With DFT-r2SCAN, we obtain for Sn₃Si₅CGe₇ (space group #8) a density of states within about 0.4 eV of the Fermi level of 0.073 states/eV per atom.
With DFT-r2SCAN, we obtain for a neutral Ba-site vacancy (V_Ba) in ordered Ba₀.₅Sr₀.₅Al₂ (space group #216) (supercell of 24 atoms) a density of states within about 0.4 eV of the Fermi level of 0.506 states/eV per atom.
Calculations on MnAl (space group #221) with r²SCAN+rVV10 yield a volume of 13.7 Å³ per atom.
Calculations on ordered CoSn₀.₅Ge₀.₅ (space group #14) with PET-OMat-S (machine-learned potential) yield an energy of formation of -0.13 eV per atom.
With vdW-DF2, we obtain for the (110) surface of Ca₂La₃Ir₂ (space group #12) (3.7 Å thin film) a density of states within about 0.2 eV of the Fermi level of 0.963 states/eV per atom.
Calculations on Ta3TiC2Sn2 (space group P3m1) with PET-OMat-S (machine-learned potential) yield a shear modulus (Hill average) of 79.49 GPa, a Young's modulus (Hill average) of 203.9 GPa, an elastic constant C11 of 242.2 GPa, an elastic constant C12 of 95.22 GPa, an elastic constant C13 of 116.7 GPa and an elastic constant C33 of 273.0 GPa.
Calculations on RbTlS (space group #156) with DFT-PBEsol yield a volume of 33.2 Å³ per atom.
Calculations on the (110) surface of ZnO2 (space group Pa-3) (8.6 Å film) with SevenNet-l3i5 (machine-learned potential) yield a surface energy of 1.04 J/m².
Calculations on Ru replacing Fe (Ru_Fe) in AgFeF₄ (space group #63) (1 in every 6 substituted) with r²SCAN+rVV10 (remark: not the ground state) yield a net spin moment of the cell of 26 μB and a largest spin moment on one atom of 4.140 μB.
With DFT-HSE06, we obtain for Zr replacing Ca (Zr_Ca) in Ca₂Mg₃Ir (space group #194) (1 in every 12 substituted) a substitution energy of -0.01 eV.
With DFT-PBEsol, we obtain for Al replacing Ga (Al_Ga) in Ga₂Ti₂O₇ (space group #14) (1 in every 8 substituted) (remark: doubtful: the cell isn't fully relaxed) a theoretical widest gap near the Fermi level of 3.275 eV and a theoretical gap between filled and empty levels of 3.275 eV.
Calculations on Cs3IrF6 (space group C2/m) with DFT-PBEsol yield a lattice constant a of 11.25 Å, a lattice constant b of 6.422 Å and a lattice constant c of 6.959 Å.
Calculations on the (010) surface of UAg₂Tl₂Se₄ (space group #12) (6.3 Å thin film) with DFT-r2SCAN (remark: doubtful) yield an electron affinity of 4.49 eV.
With HISS, we obtain for BaMgF₄ (space group #63) a theoretical widest gap near the Fermi level of 10.39 eV and a theoretical gap between filled and empty levels of 10.39 eV. Measurements on BaMgF4 (Cmc21) find an optical gap of 9.5 eV (absorption onset from transmission and excitation spectra).
With DFT-r2SCAN, we obtain for In₈Al₂As₈BiSb (space group #6) an energy of formation of -0.35 eV per atom.
With MS0, we obtain for the (010) surface of Ta₂WMo₂ (space group #42) (6.8 Å thin film) a theoretical band gap of 0.00 eV.
Calculations on Sc₆N₅ (space group #12) with optB86b-vdW yield a density of states within about 0.4 eV of the Fermi level of 0.235 states/eV per atom.
Calculations on a neutral Si vacancy (site 2 of 5) in Ge4Si5C3 (space group P3m1) (48-atom cell) with MVS yield a density of states within about 0.4 eV of the Fermi level of 0.150 states/eV per atom.
With DFT-HSE06, we obtain for ordered Sn₀.₅Ge₀.₁₂₅Si₀.₃₇₅ (space group #1) a density of states within about 0.4 eV of the Fermi level of 0.034 states/eV per atom.
With DFT-r2SCAN, we obtain for the (100) surface of AgIBr₂ (space group #12) (11.0 Å thin film) a surface energy of 0.10 J/m².
With PET-OMAD-S (machine-learned potential), we obtain for PbSn4STe4 (space group I4/mmm) an elastic constant C44 of 9.64 GPa and a Poisson's ratio (Hill average) of 0.283.
With DFT-HSE06, we obtain for PtTe₅ (space group #65) a theoretical band gap of 0.00 eV.
Calculations on a (100) film of Ti2PtNi2 (about 10 Å thick (on the ordered crystal's own axes), with Co for the outermost Ni) with DFT-r2SCAN yield a work function of 4.00 eV.
With AM05, we obtain for Ta substituting for Ti in TiRhPdCu (space group Pmmm) (1 in 8) a density of states within about 0.4 eV of the Fermi level of 0.533 states/eV per atom.
With SOGGA, we obtain for W substituting for Ti (site 2 of 2) in Ti3CrN4 (space group Pmmm) (1 in 12) (remark: doubtful) a net spin moment of the cell of 9.335 μB.
Calculations on the (100) surface of TiTa₂Nb₂ (space group #12) (6.7 Å thin film) with DFT-r2SCAN yield a density of states within about 0.2 eV of the Fermi level of 1.260 states/eV per atom.
Calculations on In6NSb3As2 (space group Cm) with DFT (LDA) (remark: doubtful: it includes the strain energy of another functional's geometry) yield an energy of formation of -0.05 eV per atom.
Calculations on Hf₃S₄Se₂ (space group #157) with r²SCAN+D3(BJ) yield a volume of 23.4 Å³ per atom.
With vdW-DF2, we obtain for Hf₄CN₃ (space group #164) a density of states within about 0.2 eV of the Fermi level of 0.248 states/eV per atom.
With DFT-r2SCAN, we obtain for Nb₂MnIr₃ (space group #10) a net moment of 0.33 μB per atom.
With DFT-PBEsol, we obtain for a neutral Cu-site vacancy (V_Cu) (4-fold site) in Sr₂AgCu₃P₄ (space group #115) (supercell of 30 atoms) a density of states within about 0.4 eV of the Fermi level of 0.372 states/eV per atom.
With DFT-r2SCAN, we obtain for the (001) surface of MgY4Te5 (space group I4/m) (9.1 Å film) a mean distance to the nearest neighbour of 2.943 Å, a distance between the film's outermost nuclei of 6.483 Å and a shortest distance between two atoms of 2.841 Å.